DFT results

| crystal | symmetry | functional | remark | result | experiment |
|---|---|---|---|---|---|
| Ni3Al | P-6m2 | DFT-PBEsol | - | Drude plasma energy (along c) 4.324 eV; resistivity times mean free path, ρλ (mean over directions) 7.549 10⁻¹⁶ Ω m²; resistivity times mean free path, ρλ (in the basal plane) 6.466 10⁻¹⁶ Ω m²; resistivity times mean free path, ρλ (along c) 11.35 10⁻¹⁶ Ω m² | - |
| AgCo2Ni | P4mm, #99 | DFT-PBE | - | Drude plasma energy (along c) 5.292 eV; resistivity times mean free path, ρλ (mean over directions) 7.136 10⁻¹⁶ Ω m²; resistivity times mean free path, ρλ (in the basal plane) 5.994 10⁻¹⁶ Ω m²; resistivity times mean free path, ρλ (along c) 11.54 10⁻¹⁶ Ω m² | - |
| NiPtRu2 | P3m1, #156 | DFT-PBE | doubtful | Drude plasma energy (along c) 5.375 eV | - |
| 1T-TiSe2 | P-3m1 | PBE+D3(BJ) | doubtful | Drude plasma energy (along c) 2.110 eV | plasma energy 0.992 eV (single crystal, in the basal plane, 300 K, Drude-Lorentz fit to infrared reflectance) |